DFT results

LDA predicts that CsCu2Br3 in Cmcm, #63 (under an applied pressure of 3 GPa) has a volume of 24 Å³ per atom. Experimentally, CsCu2Br3 (Cmcm) at ambient pressure has a volume of 29.52 Å³/atom (diffraction). rSCAN predicts that Ca3Ag3SbPAs in P-6, #174 has a volume of 22 Å³ per atom. SevenNet-l3i5 (machine-learned potential) predicts that Al2PAs in R3m, #160 has a bulk modulus of 77 GPa. PBEsol predicts that LiHg3 in P63/mmc, #194 (ε_biax = +1.2% in the (0001) plane) has a strain normal to the (0001) plane of -1.597 %. PBEsol gives In2Ga3Al3N8 in Pm, #6 a computed band gap of 1.1 eV. PBEsol predicts that Al3PAs2 in P3m1 (+2.4% biaxial strain in the (0001) plane) has an energy relative to the unstrained cell of 12.58 meV/atom and a mean in-plane stress, positive in tension of 3.727 GPa. PBE0@PBE gives SnSSe in P-3m1, #164 (ε_biax = -1.6% in the (0001) plane) a computed band gap of 2.0 eV. As measured, SnSSe (alloy, P-3m1) has a band gap of 1.59 eV (nanostructure, diffuse reflectance). PET-OMat-S (machine-learned potential) gives Hf3CoPd2Ge3 in Amm2, #38 (+2.25% shear deformation between [010] and [100]) an energy relative to the unstrained cell of 2.203 meV/atom and a shear stress of 1.902 GPa. EAM (force field) gives Fe2Co2PtNi in Amm2, #38 a shear modulus (Hill average) of 66.98 GPa, a Young's modulus (Hill average) of 180.7 GPa, a Poisson's ratio (Hill average) of 0.349, a longitudinal speed of sound in a polycrystal of 4.982 km/s, a transverse speed of sound in a polycrystal of 2.401 km/s and an elastic Debye temperature of 355.8 K. LDA gives a sheet of HfSn3Se8 (remark: doubtful) a density of states within about 0.2 eV of the Fermi level of 0.108 states/eV per atom. GFN1-xTB (tight binding) gives SiGe in Cm, #8 (uniaxial strain ε = +3% along [100]) a volume of 23 Å³ per atom. PBE predicts that Cd3S2Se in P3m1, #156 (ε_biax = -3% in the (0001) plane) has a lattice constant a of 4.128 Å, a lattice constant c of 10.71 Å, a density of 5.049 g/cm³, a mean distance to the nearest neighbour of 2.564 Å, a shortest distance from S to its first shell of neighbours of 2.548 Å and a longest distance from S to its first shell of neighbours of 2.558 Å.